First-principles data

crystal, symmetry, method, bulk modulus K [GPa], experimental value
normal spinel magnesium orthotitanate, -, DFT (PBEsol), 160, "bulk modulus = 148 GPa (cubic inverse spinel, powder, 300 K, high-pressure XRD)"
rhombohedral SnBiTe3, R3m, r²SCAN+rVV10, 32, -
orthorhombic Nb2SrSe4, Pbcm, r²SCAN+rVV10, 71, -
tetragonal niobium-germanium, P4/mmm, DFT (r2SCAN), 176, -
rhombohedral VSn2La12KO24, R3, DFT (r2SCAN), 98, -
trigonal ThY2O4ClF, P-3m1, r²SCAN+rVV10, 78, -
hexagonal BeZn3Te4, P63mc, r²SCAN+rVV10, 54, -
rhombohedral AgYO2, R-3m, DFT (r2SCAN), 116, -
hexagonal calcium selenide, P63/mmc, DFT (r2SCAN), 51, CaSe (Fm-3m): bulk modulus = 51 GPa
orthorhombic Pd3Te2, Cmcm, r²SCAN+rVV10, 122, -
IrTaO4, P-421m, DFT (r2SCAN), 271, -
trigonal Zr2NF2, P-3m1, DFT (r2SCAN), 71, -
Ba2TiO4, I4/mmm, r²SCAN+rVV10, 120, -
triclinic Hf4As8O27, P1, DFT (r2SCAN), 23, -
monoclinic Al3Be3Cu4YCa, C2, DFT (r2SCAN), 101, -
ScZr2Ru4Bi, I4/mmm, r²SCAN+rVV10, 191, -